Simulation summary

crystal	symmetry	system	experiment	method	remark	result
Ge5Si7	#6	neutral missing silicon atom (site 6 of 7), 24-site supercell	-	DFT-r2SCAN	-	mean radial displacement of the defect's first coordination shell (positive outward) -0.532 Å; maximum host-atom displacement Δr_max 2.057 Å
CdInGaSe2Te2	#5	sulfur-for-selenium substitution, 1-in-10 replacement	-	DFT-HSE06	-	calculated largest E_g near the Fermi energy 1.823 eV; calculated E_LUMO − E_HOMO 1.823 eV
VAu8	I4/mmm	-	-	MACE-MPA-0 (machine-learned potential)	not the ground state	elastic stiffness c44 39.47 GPa; Voigt-Reuss-Hill Poisson ratio ν_VRH 0.409; polycrystalline longitudinal sound velocity 3.120 km/s; shear sound speed (polycrystalline) 1.226 km/s; Debye temperature Θ_D from the average sound velocity 158.6 K
zinc-blende aluminum nitride	-	ruthenium-for-aluminum substitution, Ru doping level: 6.25%	-	DFT-r2SCAN	doubtful: the run may have ended in a false, metastable or unconverged electronic or spin state	cell spin magnetic moment 5 Bohr magnetons; maximum local spin moment 2.708 Bohr magnetons
RaSrBr4	#166	sodium-for-strontium substitution, 1-in-4 replacement	-	DFT-PBEsol	doubtful	cell spin magnetic moment 0.312 Bohr magnetons; maximum local spin moment 0.023 Bohr magnetons
FePd5Cu6	#71	(001) surface, 11.5-Å-thick slab	-	GAM	doubtful: it includes the strain energy of another functional's geometry	γ_surf 1.19 J/m2
MnCoPtAl	#216	(110) surface, 6.3-Å-thick slab	-	DFT-PBEsol	-	D(E) averaged from about 0.2 eV below to about 0.2 eV above E_F 0.793 states/eV per atom; maximum local spin moment 3.628 Bohr magnetons
Pb3CdSSe3	Cm	(010) surface, 8.4 Å film	-	HISS	-	calculated bandgap 2.34 eV
CaNi2Cu4	#139	-	-	DFT-r2SCAN	-	formation energy per atom -0.02 eV/atom
Ag2CO3 (silver carbonate)	#174	germanium-for-carbon substitution (site 3 of 3), 1-in-6 replacement	undoped Ag2CO3 (monoclinic, P21/m): band gap = 2.36 eV (powder, UV-vis diffuse reflectance)	r²SCAN+D3(BJ)	-	calculated largest E_g near the Fermi energy 0.739 eV; calculated E_LUMO − E_HOMO 0.739 eV
HfTiSnS6	#146	-	-	r²SCAN+D3(BJ)	-	hole conductivity effective mass (directional harmonic mean) 0.766 m0; arithmetic mean of the Voigt and Reuss shear moduli 22.91 GPa; Young's modulus (Voigt–Reuss–Hill average) 57.03 GPa; elastic stiffness c11 133.3 GPa; elastic stiffness c12 37.78 GPa
CsHSe	#11	-	-	DFT (LDA)	-	calculated bandgap 2.35 eV
Pt2Si	P31m	Co substituting for Pt (4-fold site), 1 in 18	-	DFT-PBEsol	-	unit-cell parameter a 6.465 Å; cell parameter along the c axis 3.573 Å; mean distance between the dopant and its 4 nearest neighbours 2.312 Å; relative change in mean atomic volume -1.268 %
Sc2GeSb2Te7	#164	neutral antisite germanium on the antimony sublattice, 36-atom cell, chemical potentials of the pure elements	-	DFT-r2SCAN	doubtful: it includes the strain energy of another functional's geometry	defect formation enthalpy ΔH_f 0.39 eV
MoTe2 (molybdenum ditelluride)	#187	2D form, 2 monolayers	-	GLLB-SC	-	hole conductivity effective mass (directional harmonic mean) 0.628 m0
BaWO3	#221	-	-	WC	-	D(E) averaged from about 0.4 eV below to about 0.4 eV above E_F 0.352 states/eV per atom